Simulation summary

Q: What does PBEsol+D3 give for InS (P-3m1)?
A: The cell volume per atom is 24.7 Å³/atom.
When InS (Pnnm) is measured, the volume is 23.29 Å³/atom (diffraction).

Task: estimate the r²SCAN result for AlK2O6Ta (P4/mmm) (P4/mmm chemical order, 67% hetero-pairs).
Answer: near-Fermi-level density of states (DOS, window half-width ≈ 0.4 eV) 0.637 states/eV per atom and configurational energy (Fm-3m ordering taken as zero) 18.29 meV atom⁻¹

Task: estimate the B3LYP+SOC result for C2Cl3N (P21/c) (at 1.5 GPa).
Answer: theoretical VBM–CBM gap 6.07 eV

Task: estimate the r²SCAN result for ordered Zr1.5Ti1.5Sn (P-6m2).
Answer: cell volume per atom 20.2 Å³/atom

Q: What does PET-OMat-S (machine-learned potential) give for C2Ga2VZr3 (P-3m1)?
A: The formation enthalpy is -0.65 eV per atom.

Task: estimate the BEEF-vdW result for S8W3Zr (P-6m2).
Answer: cell volume per atom 20.5 Å³/atom

Q: What does rVV10 give for ordered Mo0.25W0.75Te2 (Cm)?
A: The formation enthalpy is -0.05 eV per atom.

Q: What does r²SCAN give for Hf3Pt4 (I4/mmm)?
A: The theoretical VBM–CBM gap is 0.00 eV.

Task: estimate the r2SCAN+rVV10 result for GeSb6S10 (R-3m) (at 0.5 GPa).
Answer: unit cell dimension a 3.869 Å, cell length c 92.17 Å, ρ_calc 4.685 g/cm3, mean nearest-neighbour distance 2.687 Å, shortest bond length from Ge to its first coordination sphere 2.698 Å and longest Ge bond length in the first coordination shell 2.698 Å

Q: What does r²SCAN give for LaRhSi2 (Cmcm)?
A: The unit cell dimension a is 4.334 Å, the unit cell dimension b is 16.96 Å, the cell length c is 4.202 Å, the ρ_calc is 6.408 g/cm3 and the mean nearest-neighbour distance is 2.599 Å.

Task: estimate the SOGGA result for IrMn4Ta5 (P4/mmm) (+2.4% uniaxial deformation along [110]) (remark: doubtful: the average over energy may be far from the value at the Fermi level itself, and can even change the other way).
Answer: near-Fermi-level density of states (DOS, window half-width ≈ 0.2 eV) 0.751 states/eV per atom

Task: estimate the GGA-PBEsol result for O3PtSr (P63/mmc).
Answer: formation enthalpy -1.52 eV per atom

Q: What does PET-OMAD-S+D3(BJ) (machine-learned potential) give for I6Li2Ti (P-31m)?
A: The elastic constant C44 is 12.83 GPa and the ν (Hill average) is 0.244.

Q: What does GGA-PBEsol give for IrW3 (Pm-3n)?
A: The lowest zone-center optical phonon frequency (negative if imaginary) is 92.52 1/cm.

Task: estimate the r2SCAN-L result for Sc5Ag4Cd (P4/mmm).
Answer: formation enthalpy -0.22 eV per atom

Task: estimate the PET-OMat-S (machine-learned potential) result for MnNi10 (C2/m).
Answer: lowest zone-center optical phonon frequency (negative if imaginary) 149.2 1/cm

Task: estimate the HSE result for BaMn4P4Y (P4/mmm) (external pressure of 3 GPa) (remark: doubtful).
Answer: elastic constant C44 38.44 GPa, ν (Hill average) 0.247, aggregate compressional wave velocity VP 5.094 km/s, aggregate shear-wave velocity VS 2.954 km/s and θD from elastic constants 366.4 K

Task: estimate the OFR2 result for Pt2Se3Te3Ti (P3m1) (using the HfPt2Se3Te3 cell parameters).
Answer: near-Fermi-level density of states (DOS, window half-width ≈ 0.2 eV) 0.290 states/eV per atom

Q: What does optB86b-vdW give for ordered Zr0.5Ti0.5GeO4 (I-4) ((001) biaxial strain, ε = +1.2%)?
A: The hole effective mass mh* harmonically averaged over directions is 1.016 m0.

Task: estimate the GW (G0W0@r2SCAN) result for ordered Sn0.25Ge0.25Si0.5O2 (Pm) (using the TiGeSi2O8 cell parameters).
Answer: theoretical VBM–CBM gap 5.65 eV

Task: estimate the r2SCAN+D3(BJ) result for Pt2S2Se4Ti (P3m1) (external pressure of 1.5 GPa).
Answer: volume change -3.966 %

Task: estimate the WC result for Cl6MgNa2Sn (R3).
Answer: cell volume per atom 25.0 Å³/atom

Q: What does r2SCAN0 give for Cs2PdSe2 (Immm)?
A: The theoretical VBM–CBM gap is 2.74 eV.

Q: What does r²SCAN give for O5PV (C2/c)?
A: The formation enthalpy is -2.41 eV per atom.
Experimentally, O5PV (phase not stated) has a formation enthalpy of -1658.5 kJ/mol, or -2.4556 eV/atom (298 K).

Q: What does HSE give for ordered AlP0.4As0.2Sb0.4 (R3m) (R3m chemical order, 21% hetero-pairs)?
A: The ρ_calc is 3.524 g/cm3, the mean nearest-neighbour distance is 2.462 Å, the unit cell dimension a is 4.089 Å and the cell length c is 100.6 Å.

Task: estimate the rVV10 result for C2N2S2Se (Pnma) ((001) biaxial strain, ε = +1.2%).
Answer: hole effective mass mh* harmonically averaged over directions 2.366 m0, energy difference ΔE with respect to the unstrained lattice 0.343 meV atom⁻¹ and average in-plane normal stress (+ tensile, − compressive) 0.251 GPa

Q: What does GGA-PBEsol give for Hf5Zn (P4/mmm)?
A: The elastic constant C33 is 136.9 GPa, the elastic constant C44 is 80.23 GPa, the ν (Hill average) is 0.309, the aggregate compressional wave velocity VP is 3.687 km/s, the aggregate shear-wave velocity VS is 1.940 km/s and the θD from elastic constants is 237.1 K.

Task: estimate the mBEEF result for MnO4Rb3 (I-42m) (external pressure of 1 GPa).
Answer: net magnetic moment μ 0.25 μB per atom

Task: estimate the r²SCAN result for AcCoO6Ru (P312) ((10-10) biaxial strain, ε = -3%).
Answer: near-Fermi-level density of states (DOS, window half-width ≈ 0.2 eV) 0.361 states/eV per atom, spin polarization near EF 99.99 %, max. atomic spin moment ms 1.626 Bohr magnetons, energy difference ΔE with respect to the unstrained lattice 15.77 meV atom⁻¹ and average in-plane normal stress (+ tensile, − compressive) -6.280 GPa

Task: estimate the mBEEF result for Ba3C3N3Rh (P63/m).
Answer: hole effective mass mh* harmonically averaged over directions 1.512 m0

Task: estimate the r2SCAN+D3(BJ) result for C4H4N8 (P21/c) (remark: without LO-TO splitting).
Answer: top zone-centre optical mode 3307 1/cm

Task: estimate the HISS result for Ba2Cd2Cu2Te5 (P1) (P1 chemical order, 59% hetero-pairs).
Answer: theoretical VBM–CBM gap 1.70 eV